DFT results

[RPBE] CdHgBr4 in C2/m: directionally averaged hole effective mass (harmonic mean) = 1.009 m0
[rev-vdW-DF2] W3HfSe6Te2 in P-6m2: formation enthalpy = -0.54 eV atom⁻¹
[GFN1-xTB (tight binding)] WMo2ReS8 in P-6m2 (remark: doubtful: it relaxed to a cell whose proportions differ from the given one's by over 8%): softest optical mode frequency at q = 0 (negative if unstable) = 12.02 cm-1
[r²SCAN] TiSi2O6 in C2 (remark: doubtful: it includes the strain energy of another functional's geometry): formation enthalpy = -3.09 eV atom⁻¹
[PBEsol] CsSnClIBr in P4/mmm: calculated bandgap = 0.17 eV
[WC] MnP-type iron arsenide in Pnma, (010)-plane biaxial strain: -2.4%: magnetic moment = 0.00 μ_B/atom
[SevenNet-l3i5 (machine-learned potential)] PbCd4Se5 in C2/m: softest optical mode frequency at q = 0 (negative if unstable) = 35.77 cm-1
[r2SCAN+D3(BJ)] Cs2AuPBr6 in P4/mmm: mean atomic volume = 31.2 A^3/atom
[MS2] CsAgF3 in I4/mcm: mean density of states in a window of roughly ±0.2 eV centred on EF = 0.219 states/eV per atom
[PBE] La2AlLuO6 in Pm, (001)-plane biaxial strain: -0.8% (remark: doubtful): directionally averaged hole effective mass (harmonic mean) = 2.381 m0
[LDA] HfTlAlBi2 in P-4m2, (100)-plane biaxial strain: -2.4%: mean density of states in a window of roughly ±0.2 eV centred on EF = 0.696 states/eV per atom
[PBE] Cu3CSe in Amm2, [010] axis strained uniaxially by +0.8%: mean atomic volume = 13.1 A^3/atom
[PW91] Zr2TiNiSi4 in Pm (remark: doubtful: it includes the strain energy of another functional's geometry): formation enthalpy = -0.60 eV atom⁻¹
[PBEsol] Au3In in P-3m1: average electron speed at the Fermi level = 9.505 10⁵ m/s
[r²SCAN] Ga6AlSb7 in Imm2: formation enthalpy = -0.23 eV atom⁻¹
[PBEsol] B2 NiSi in Pm-3m: mean atomic volume = 11.0 A^3/atom; vs experiment: NiSi (Pnma): volume = 12.09 Å³/atom (diffraction)